When Mg5N2TeCl2 in I4/mmm is calculated with r2SCAN+rVV10, the formation energy is -1.27 eV/atom.

We ran r²SCAN on ScHfCo6B4 in P6/mmm and found that its volume is 10.0 Å³/atom.

We ran r²SCAN on NaCrTi2O6 in C2/m and found that its largest atomic moment is 2.37 μB, its magnetisation is 0.28 T and its lead of parallel spins over the best other order is 0.0 meV per magnetic atom.

When monoclinic copper(II) fluoride in P21/c is calculated with r²SCAN, the calculated least direct gap is 1.56 eV.

We ran r²SCAN on FeNiBe2 in I4/mmm and found that its formation energy is -0.20 eV/atom.

When BaSr5O6 in P4/mmm is calculated with r²SCAN, the net magnetic moment is 0.00 μB/atom.

We ran HSE06 on lanthanum oxyselenide (La2O2Se) in P-3m1 and found that its calculated least direct gap is 3.65 eV.

When Ba2CoFeO6 in P-3m1 is calculated with r2SCAN+U, the net magnetic moment is 0.00 μB/atom.

When KSrBi in Pnma is calculated with HSE06, the calculated band gap is 1.27 eV.

We ran r²SCAN on ReSiO4 in Cmcm and found that its largest altermagnetic splitting is 0.03 eV, its mean altermagnetic splitting is 0.005 eV and its lead of the best altermagnetic order over the best other is 2.4 meV per magnetic atom.

We ran PBE on Rh4Te in P4/nmm and found that its formation energy is -0.01 eV/atom.

When vanadium monoxide (VO) in Pm-3m is calculated with r²SCAN, the volume is 9.9 Å³/atom. In the lab, VO (Fm-3m) shows a volume of 8.74 Å³/atom (diffraction).

We ran r²SCAN on YVB4 in Cmmm and found that its formation energy is -0.76 eV/atom.

We ran PBE on Cr6SiS in Pm-3 and found that its density is 6.86 g/cm³, its energy above competing phases is 182 meV/atom, its cohesive energy is 4.18 eV/atom and its states at Fermi level is 0.74 per eV per atom.

We ran r2SCAN+rVV10 on PHF2 in Cmc21 and found that its net magnetic moment is 0.00 μB/atom.

We ran r²SCAN on Heusler ScCu2Ga and found that its formation energy is -0.40 eV/atom.

When CoNbO4 in I41md is calculated with derived from a Pourbaix diagram (r2SCAN+U, with tabulated energies of ions and oxides), the largest driving force per Co atom to decompose in water at pH 0 from 1.23 to 1.8 V is 1.05 eV.

We ran r2SCAN0 on FLiBe (Li2BeF4) in Fd-3m and found that its net magnetic moment is 0.00 μB/atom.

When Li2MnCl6 in P42/mnm is calculated with PBE, the density is 2.44 g/cm³, the energy above competing phases is 44 meV/atom and the cohesive energy is 3.02 eV/atom.

When B2 ScCu in Pm-3m (compare: mixture) is calculated with LDA against the same mixture, the energy in LDA above the mixture of its competing phases is -29 meV per atom.

When Al(SeO3)Br·6H2O in R3c is calculated with r2SCAN+rVV10, the density is 2.46 g/cm³, the energy above competing phases is 10 meV/atom and the cohesive energy is 3.81 eV/atom.

We ran r²SCAN on CaBiF7 in C2/c and found that its formation energy is -2.76 eV/atom.

We ran r2SCAN+U on CoMn2F6 in P2/m and found that its volume is 12.6 Å³/atom.

We ran r²SCAN on palladium tetrafluoride (PdF4) in Cmce and found that its largest atomic moment is 0.10 μB, its magnetisation is 0.05 T, its size of the spin polarisation at Fermi level is 41 % and its lead of parallel spins over the best other order is 4 meV per magnetic atom.